DFT results

formula  symmetry  system  method  result  experiment
RbHgScSe3  C2/m  -  r2SCAN+rVV10  volume 30.7 Å³/atom  -
OsTcWSc  P4/nmm, No. 129  -  r²SCAN  volume 15.8 Å³/atom  -
dilithium tetrachlorozincate  Pmn21, No. 31  -  r2SCAN+rVV10  volume 22.3 Å³/atom  Li2ZnCl4 (Fd-3m): volume = 19.77 Å³/atom (diffraction)
CuI7  P1, No. 1  gap: HSE06, wavelength: 589, thickness: 500  an independent-particle absorption spectrum (r2SCAN+rVV10, shifted to HSE06's gap)  calculated height of the onset of absorption above the band gap 0.37 eV; spread of the onset of absorption between polarisations 0.46 eV; limiting solar efficiency of a film 500 nm thick 24.4 %; birefringence at 589 nm 4.576  -
Nb3B2N  Cmmm, No. 65  -  r²SCAN  magnetic moment 0.00 μB/atom  -
LiCl3  C2/m  -  r2SCAN+rVV10  formation energy -1.10 eV/atom  -
magnesium chlorite  Ccce, No. 68  -  r2SCAN, of the electrons alone  birefringence 0.082; refractive index 1.773  -
Zr4PdZn  Cmmm  -  GGA-PBE  density 7.27 g/cm³; energy above competing phases 3 meV/atom; cohesive energy 5.27 eV/atom; states at Fermi level 0.60 per eV per atom  -
HfNa2Se3  P-31m, No. 162  -  HSE  calculated least direct gap 2.66 eV  -
AlTh2LiSi2  P-6m2, No. 187  -  r²SCAN  phonon-limited resistivity at 300 K along the best direction in r2SCAN 18.93 μΩ cm; ratio of the highest to the lowest resistivity by direction in r2SCAN 3.35; phonon-limited resistivity at 77 K by Ziman's formula in r2SCAN 3.44 μΩ cm; rise of the phonon-limited resistivity with temperature at 300 K 0.39 % per K; Drude lifetime of the electrons at 300 K in r2SCAN 24.9 fs; plasma energy in r2SCAN 2.82 eV  -
Be2SiP3  Imm2  -  r²SCAN  formation energy -0.29 eV/atom  -
HfLa3Sb5  P63/mcm, No. 193  -  a learned potential, at 300 K with vibrations, on a structure that the potential relaxed and DFT didn't  volume at 300 K with vibrations by a learned potential 28.00 Å³ per atom  -
cubic dititanium carbide  -  -  PBEsol, at 300 K with vibrations  volume at 300 K with vibrations by PBEsol 13.11 Å³ per atom  -
AlCaGe  P63/mmc, No. 194  -  r²SCAN  volume 22.4 Å³/atom  -
GaAu2Mg  P63/mmc, No. 194  -  r²SCAN  spin polarisation of the current, negative for the minority spin 0.0 %; lowest plasma frequency of any direction 4.25 eV; highest plasma frequency of any direction 7.30 eV; resistivity times mean free path 14.3 10⁻¹⁶ Ω m²; resistivity times mean free path, along the best axis 11.5 10⁻¹⁶ Ω m²; resistivity times mean free path, along the worst axis 27.4 10⁻¹⁶ Ω m²  -
LaIrB  Cmce  -  r²SCAN  formation energy -0.75 eV/atom  -